Calculated properties

CuYTe2 (I-42d), on the lattice of CuInTe2 by HSE06 => computed bandgap energy 1.9 eV; vs lab value: unstrained CuYTe2 (low-temperature trigonal, P-3m1): band gap 0.6 eV (ceramic)
Ca1 H1 N1 (No. 40) by HSE06 => computed bandgap energy 3.6 eV
Lu1 O6 Sc3 (No. 146) by DD-r²SCANH => computed bandgap energy 7.2 eV
Mg3 S1 Se2 (No. 71) by GW (G0W0 from r²SCAN) => computed bandgap energy 3.5 eV
Co2 Fe1 Ga1 (No. 225), +2.4% (001) biaxial strain by r2SCAN => computed bandgap energy 0.0 eV; vs lab value: unstrained Co2 Fe1 Ga1 (Fm-3m): band gap 0 eV (metallic, no gap)
Ag1 Te1 Tl1 (No. 62) by optB86b-vdW => computed bandgap energy 0.6 eV
C3 Ge1 Si4 (No. 25) by r²SCAN+SOC => computed bandgap energy 0.0 eV
Cd1 S2 Se3 Sn4 (No. 160) by HSE06 => computed bandgap energy 1.0 eV
LiBaAlSb2 (I-4m2) by LAK => computed bandgap energy 0.6 eV
Ti4NiAg (Cmmm) by HISS+SOC => computed bandgap energy 0.0 eV
Au2CdHfSe2Te2 (Fmm2) by DD-PBE0 => computed bandgap energy 0.9 eV
Ga2 Li2 S1 Se1 Te2 (No. 1) by LDA => computed bandgap energy 2.0 eV
Li2AgPO4 (I-42m) by v2-sregTM => computed bandgap energy 2.3 eV
Hf1 S3 (No. 11), +3.6% [100]/[010] shear strain by r²SCAN+D3(BJ) => computed bandgap energy 1.3 eV; vs lab value: unstrained Hf1 S3 (ZrSe3 type, P21/m): optical gap 2.8 eV (optical absorption)
Nb2 W1 Zn1 (No. 123) by r²SCAN+rVV10 => computed bandgap energy 0.0 eV
Ba1 O4 Y2 (No. 227) by r²SCAN50 => computed bandgap energy 7.9 eV